| formula | space group | functional | mean atomic volume [A^3/atom] | measured |
|---|---|---|---|---|
| rhombohedral Co4FeCrGe2 | R-3m, #166 | GGA-PBEsol | 11 | - |
| trigonal Ga2BaH2 | P-3m1, #164 | r²SCAN | 17 | volume 17.40 Å³/atom (diffraction) |